germanium carbide (space group R3m) was studied in DFT-HSE06, where its calculated band gap Eg equals 2.8 eV.
Within DFT-r2SCAN, In2S (space group Pn-3m) is found to have a calculated band gap Eg of 0.0 eV.
Within DFT (LDA), ordered Hf0.25Ti0.75O2 (space group Cm) is found to have a calculated band gap Eg of 2.8 eV.
Within HSE06@PBE, GaYO3 (space group R-3c) (on the lattice of GaInO3) is found to have a calculated band gap Eg of 5.7 eV.
Within DFT-r2SCAN, tantalum tungsten vanadium phosphide (Ta2WVP4) (space group P3m1) is found to have a calculated band gap Eg of 0.0 eV.
Within HSE06@PBE, Li8GeO6 (space group R-3) (same cell size and shape as Li8SnO6) is found to have a calculated band gap Eg of 5.3 eV.
Within PBEsol+D3, gallium aluminum oxide (GaAlO3) (space group R-3) ((0001) in-plane biaxial strain of +0.8%) is found to have a calculated band gap Eg of 3.8 eV. Experimentally, GaAlO3 (alloy, R-3c) has a band gap of 6.45 eV (film, XPS energy-loss onset).
Within DFT-PBEsol, cubic perovskite lead metastannate (space group Pm-3m) (same cell size and shape as CaSnO3) is found to have a calculated band gap Eg of 1.9 eV. Experimentally, unstrained PbSnO3 (Fd-3m) has a band gap of 2.8 eV (powder, UV-vis diffuse reflectance).
K4CuAlF8 (space group C2/m) was studied in PBEsol+D3(BJ), where its calculated band gap Eg equals 1.2 eV.
Within GW (G0W0 from PBE), AlInO3 (space group R-3) is found to have a calculated band gap Eg of 4.4 eV.
Within DFT (LDA), a sheet of WMoTe4 (-0.8% biaxial strain in its plane) is found to have a calculated band gap Eg of 1.2 eV.
diantimony tritelluride (space group Immm) (at p = 2 GPa) was studied in rev-vdW-DF2, where its calculated band gap Eg equals 0.0 eV. Experiment gives Sb2Te3 (layered quintuple-layer structure, R-3m) at ambient pressure a band gap of 0.2 eV (scanning tunneling spectroscopy).
Within DFT-HSE06, ordered Hf0.25Zr0.5Ti0.25Se2 (space group P-4m2) is found to have a calculated band gap Eg of 0.9 eV.
Within DFT (LDA), mercury lead tin sulfide (Hg2PbSnS4) (space group Cmmm) is found to have a calculated band gap Eg of 0.0 eV.
ordered W0.5Mo0.5S0.25Se1.75 (space group P3m1) was studied in DFT (LDA), where its calculated band gap Eg equals 0.8 eV.
ordered Hf0.5Zr0.5 (space group P-6m2) ((0001) in-plane biaxial strain of -1%) was studied in DFT (LDA), where its calculated band gap Eg equals 0.0 eV.